DFT results

ruthenium zinc boride RuZnB₄ [#25] / PBE / formation energy: 0.19 eV/atom
zinc-blende indium mononitride, (110) face, film thickness 16.1 Å / r2SCAN / surface energy: 1.53 J/m2
W₂S₃Te [#31], sheet, thickness of 4 layers / PBE (remark: doubtful) / work function: 5.66 eV
indium gallium aluminum antimonide In₃GaAl₂Sb₆ [#115], neutral In vacancy (site 2 of 2), 24-atom supercell, referenced to the pure elements / PBE / formation energy: 2.48 eV
cobalt hafnium zirconium germanide Co₄HfZrGe₄ [#65] / MACE-MPA-0 (machine-learned potential) / shear modulus (Hill average): 67.54 GPa / Young's modulus (Hill average): 179.4 GPa / highest zone-centre vibration of the computed cell: 323.9 cm⁻¹
Sc₂Ge₂S₅ [#164], sheet, 1 ML / LDA / electron affinity: 5.20 eV
strontium disilicide [#164] / PBEsol / lattice constant a: 3.966 Å / lattice constant c: 5.036 Å / density: 3.482 g/cm³ / mean distance to the nearest neighbour: 2.653 Å / shortest distance between two atoms: 2.413 Å; vs experiment: SrSi2 (phase not stated): density 3.35 g/cm³ (cubic)
baddeleyite-type titanium(IV) oxide / MACE-MPA-0 (machine-learned potential) / volume: 10.0 Å³/atom; vs experiment: volume 8.68 Å³/atom (diffraction)
GaInPAs [#115], biaxially strained by +1.5% in the ordered crystal's own (001) plane / PBEsol / lattice constant a: 4.130 Å / lattice constant c: 11.40 Å
NiCoGeSi [#4], (001) face, film thickness 4.5 Å / PBEsol / surface energy: 1.21 J/m2
epsilon-molybdic anhydride, F substitutional on O (site 2 of 3), x_F = 8.33% / rVV10 / theoretical gap between filled and empty levels: 0.000 eV
orthorhombic MgSiN2 [Pna21], Sb substituting for Si, 12.5% Sb / r2SCAN / theoretical widest gap near the Fermi level: 2.254 eV / theoretical gap between filled and empty levels: 0.771 eV; vs experiment: undoped MgSiN2 (wurtzite-type superstructure, orthorhombic, Pna21): band gap 5.6 eV (powder, X-ray absorption and emission spectroscopy)